First-principles data

Compound  Space group  System  Functional  Remark  Result  measured
trigonal BGaN2  P3m1  ε_biax = +1.6% in the (0001) plane  HSE06@PBE  -  calculated Eg 4.5 eV  -
orthorhombic GeN2Sn  Ima2  ε_biax = -2.25% in the (001) plane, all other strains zero  GLLB-SC  -  effective mass of electrons 0.28 mₑ  -
ClIMn  -  2D slab  HSE06  not the ground state; doubtful  electron affinity 3.1 eV  -
NiTeSe  P3m1  +2% uniaxial strain along [0001]  PBEsol  -  electronic density of states near the Fermi level (within about 0.2 eV) 0.496 states/eV per atom; Fermi-surface average of vF 5.453 10⁵ m/s; strain energy Es 1.572 meV/atom; uniaxial stress (tension positive) 1.273 GPa  -
LaAl2P  P6222  -  PBE  -  electronic density of states near the Fermi level (within about 0.4 eV) 0.586 states/eV per atom  -
ZrRuSi  P-62m  +2% biaxial strain in the (11-20) plane  PET-MAD-S 1.6 (machine-learned potential)  -  strain energy Es 12.70 meV/atom; half-trace of the in-plane stress tensor (compression negative) 6.183 GPa  -
monoclinic Al2AsIn6N7  Cm  strained +3.38% in shear between [001] and [010]  PBE+D4  -  calculated Eg 0.0 eV  -
monoclinic CdI4Sn  C2/m  -  LDA  -  average volume per atom 36 Å3/atom  -
rhombohedral Al2NP  R3m  ε_biax = +0.75% in the (0001) plane  PBE  -  average volume per atom 15 Å3/atom  -
cubic B6La  Pm-3m  ε_[001] = +0.75%, uniaxial  PBEsol  -  electronic density of states near the Fermi level (within about 0.2 eV) 0.127 states/eV per atom; strain energy Es 0.843 meV/atom; uniaxial stress (tension positive) 3.565 GPa  -
orthorhombic B2C6K  Amm2  -  PBE  -  mass per unit volume 1.744 g cm⁻³; average nearest-neighbour interatomic distance 1.637 Å; lattice constant b 5.112 Å; c-axis length 9.044 Å  -
wurtzite InSb  -  -  PBEsol  -  unit-cell parameter a 4.600 Å; c-axis length 7.568 Å; mass per unit volume 5.666 g cm⁻³; average nearest-neighbour interatomic distance 2.822 Å; minimum first-shell distance around In 2.822 Å; distance from indium to the furthest atom in its first coordination sphere 2.830 Å  InSb (F-43m): density 5.78 g/cm³ (300 K); InSb (P63mc): a = 4.571, c = 7.522 Å (nanostructure, X-ray diffraction)
monoclinic GeNi2Si  P21/m  same cell size and shape as Pt2GeSi  PBE  -  electronic density of states near the Fermi level (within about 0.2 eV) 0.403 states/eV per atom  -
tetragonal O6PbSn2Sr  I-42m  -  PBE  -  lowest ω_opt(Γ) (< 0 if imaginary) -99.66 1/cm  -
ScGaAl2O6  R3  -  SevenNet-0 (machine-learned potential)  without LO-TO splitting  maximum zone-center phonon frequency (no LO-TO splitting) 671 1/cm  -
Mn2SeTe  P-4m2  -  PBE  not the ground state  electronic density of states near the Fermi level (within about 0.2 eV) 0.516 states/eV per atom; Fermi-surface average of vF 2.309 10⁵ m/s; spin polarization around the Fermi energy -37.38 %; maximum spin magnetic moment on a single atom 4.158 Bohr magnetons; Hill shear modulus 13.18 GPa; Young's modulus E in the Hill approximation 36.04 GPa  -
GaInS2  -  2D slab, in-plane εxx = εyy = +3%  PW91  doubtful  ionisation energy 6.2 eV  -
orthorhombic SeSn  Cmcm  ε_[100] = -0.5%, uniaxial  HSE06@PBE  -  calculated Eg 0.7 eV  unstrained SeSn (orthorhombic distorted rocksalt): band gap 0.9 eV
Mn2NiS2Se  P3m1  -2% biaxial strain in the (11-20) plane  PBEsol  -  unit-cell parameter a 3.454 Å; c-axis length 8.387 Å; mass per unit volume 5.870 g cm⁻³; average nearest-neighbour interatomic distance 2.369 Å; minimum first-shell distance around Ni 2.245 Å; distance from nickel to the furthest atom in its first coordination sphere 2.257 Å  -
trigonal S4SnTi  P-3m1  ε_biax = -0.8% in the (0001) plane  LDA  -  strain energy Es 1.430 meV/atom; half-trace of the in-plane stress tensor (compression negative) -1.504 GPa  -
RuCo  Cmmm  -  r2SCAN  -  net spin moment 1.6 μB per atom  -
cubic AgAuTa6  Pm-3  -  SevenNet-l3i5 (machine-learned potential)  -  average volume per atom 18 Å3/atom  -
orthorhombic La3O7Ta  C2221  -  r2SCAN+rVV10  -  calculated Eg 4.1 eV  La3O7Ta (orthorhombic weberite, Cmcm): band gap 4.6 eV
PtPdSi2  Pmn21  +1.6% biaxial strain in the (001) plane  PET-OMat-S (machine-learned potential)  -  average volume per atom 15 Å3/atom  -